Simulation summary

DFT (PBEsol) gives L21 ZrCu2In (at 2 GPa) a volume per atom of 16 A^3/atom. Experimentally, ZrCu2In (Fm-3m) at ambient pressure has a volume of 16.15 Å³/atom (diffraction).
r2SCAN+D4 predicts that ordered In0.25Ga0.75Te0.5Se0.5 (R3m, No. 160) (+1% biaxial strain in the (0001) plane) has an energy difference ΔE with respect to the unstrained lattice of 1.641 meV per atom and a half-trace of the in-plane stress tensor (compression negative) of 0.899 GPa.
DFT (PBEsol) gives Al2NP (Pmc21, No. 26) a bulk elastic modulus of 128 GPa.
DD-r2SCANH gives Li2SrI4 (C2/m, No. 12) a calculated band gap of 6.5 eV.
MACE-MPA-0 (machine-learned potential) predicts that Sc3GaO (Pm-3m) has a volume per atom of 17 A^3/atom.
DFT (PBEsol) predicts that Ca6SeTeS4 (C2, No. 5) has a volume per atom of 24 A^3/atom.
MACE-MPA-0 (machine-learned potential) predicts that InScO2 (R-3m) has a Voigt–Reuss–Hill shear modulus of 37.55 GPa, a VRH Young's modulus of 99.31 GPa, an elastic modulus C11 of 145.5 GPa, an elastic modulus C12 of 50.93 GPa, an elastic modulus C13 of 64.58 GPa and an elastic modulus C33 of 201.0 GPa.
r2SCAN+D4+SOC gives Mg2CuAlSe4 (I-42m) (+3% biaxial strain in the (100) plane, other dimensions held) a calculated band gap of 1.7 eV.
HISS+SOC gives MgNb2O6 (C2/m, No. 12) a calculated direct band gap of 6.497 eV and a directional harmonic mean hole mass ⟨1/mh*⟩⁻¹ of 2.338 m0. As measured, MgNb2O6 (Pbcn) has an optical gap of 4.2 eV (single crystal, 15 K, optical absorption edge).
mBEEF gives BaSc2Ag3 (P4/mmm) (on the lattice of BaY2Ag3) an average DOS within approximately ±0.2 eV of the Fermi level of 0.830 states/eV per atom.
DFT (PBEsol) gives HfTiMoNi (F-43m) a resistivity ρ at 300 K of 12 μΩ cm.
WC predicts that ZnCd5S4Te2 (P1) (remark: doubtful) has a directional harmonic mean hole mass ⟨1/mh*⟩⁻¹ of 0.208 m0.
DFT (r2SCAN) gives CoGa2 (P4/mmm) a 300 K lattice-scattering resistivity in the basal plane of 7.735 μΩ cm, a c-axis electron-phonon resistivity at room temperature of 16.23 μΩ cm, an e-ph coupling constant of 0.360 and a 300 K electron mean free path of 12.43 nm.
DFT (r2SCAN) gives Cs3Au2Cl (Immm, No. 71) (remark: without LO-TO splitting) a highest optical phonon frequency at Γ of 111 cm⁻¹.
DFT-LDA gives TiMoSi (P4/nmm, No. 129) a volume per atom of 15 A^3/atom.
MS-PBEl gives Ga4N2PAs (R3m, No. 160) (on the lattice of Al4N2PAs) an average DOS within approximately ±0.2 eV of the Fermi level of 0.070 states/eV per atom.
DFT (PBEsol) gives Ca2Ni3Au (R-3m) an average DOS within approximately ±0.2 eV of the Fermi level of 0.836 states/eV per atom, a Voigt–Reuss–Hill shear modulus of 47.57 GPa, a VRH Young's modulus of 124.0 GPa, an elastic modulus C11 of 169.1 GPa, an elastic modulus C12 of 69.35 GPa and an elastic modulus C13 of 72.38 GPa.
rev-vdW-DF2 predicts that Sc4As3Se (Cmmm, No. 65) (on the lattice of Sc4Sb3Se) has an average DOS within approximately ±0.2 eV of the Fermi level of 0.347 states/eV per atom.
DFT (PBEsol) predicts that GeSi11 (P-4m2, No. 115) has a volume per atom of 20 A^3/atom.
hybrid DFT (HSE06) predicts that Tl2YbCl4 (I4/mmm, No. 139) (on the lattice of Cs2YbCl4) has a calculated band gap of 1.7 eV.
DFT-LDA predicts that VWRhAg (Pmmm, No. 47) has a volume per atom of 14 A^3/atom.
DFT-LDA gives TiMnPt2 (I4/mmm, No. 139) an average DOS within approximately ±0.2 eV of the Fermi level of 0.802 states/eV per atom, a mean Fermi speed of 3.349 10⁵ m/s, an electron spin polarization in an energy window around EF of -44.52 % and a max. atomic spin moment ms of 3.212 μ_B.
DFT (r2SCAN) gives Mn2GaC MAX phase (P63/mmc) a density ρ of 7.028 g/cm^3, an average nearest-neighbour interatomic distance of 2.151 Å, an a of 2.885 Å, a c-axis length of 12.56 Å and an average Mn-site bond length (3 nearest neighbors) of 1.985 Å. Experimentally, Mn2GaC (P63/mmc) has a density of 6.96 g/cm³ (theoretical density from lattice parameters) and a = 2.9, c = 12.55 Å.
DFT (PBEsol) predicts that ordered Mg0.2Cd0.8Se (R3m, No. 160) has a volume per atom of 28 A^3/atom.
HSE12s predicts that Ti2FeIr2PdAl2 (P-4m2, No. 115) has an average DOS within approximately ±0.2 eV of the Fermi level of 0.344 states/eV per atom, an electron spin polarization in an energy window around EF of 21.72 % and a max. atomic spin moment ms of 2.985 μ_B.
LDA+SOC predicts that SrAgSi (P63/mmc, No. 194) (on the lattice of SrCuSi) (remark: doubtful: the average over energy may be far from the value at the Fermi level itself, and can even change the other way) has an average DOS within approximately ±0.2 eV of the Fermi level of 0.537 states/eV per atom.
DFT (r2SCAN) gives CsBrF2 (R-3m, No. 166) (+1.5% biaxial strain in the (0001) plane) an a of 5.785 Å, a c-axis length of 10.00 Å, a density ρ of 4.309 g/cm^3, an average nearest-neighbour interatomic distance of 2.235 Å, a shortest center-to-vertex distance in the Br coordination polyhedron of 1.969 Å and a maximum first-shell Br–neighbour separation r_max of 1.969 Å.
hybrid DFT (HSE06) gives CaMgGe (F-43m, No. 216) a calculated band gap of 1.1 eV.
EV93 gives Ag2ZnCl4 (I-42m) a directional harmonic mean hole mass ⟨1/mh*⟩⁻¹ of 1.435 m0.
hybrid DFT (HSE06) predicts that SnZrI6 (R-3, No. 148) has a density ρ of 4.845 g/cm^3, an average nearest-neighbour interatomic distance of 2.901 Å, an a of 7.519 Å, a c-axis length of 20.40 Å and an average I-site bond length (2 nearest neighbors) of 3.025 Å.
DFT (r2SCAN) predicts that Cs2ThPbS4 (P2/m) has a formation energy of -1.7 eV per atom.
B3LYP+SOC gives PbZnSeTe (R3m, No. 160) a calculated direct band gap of 1.560 eV.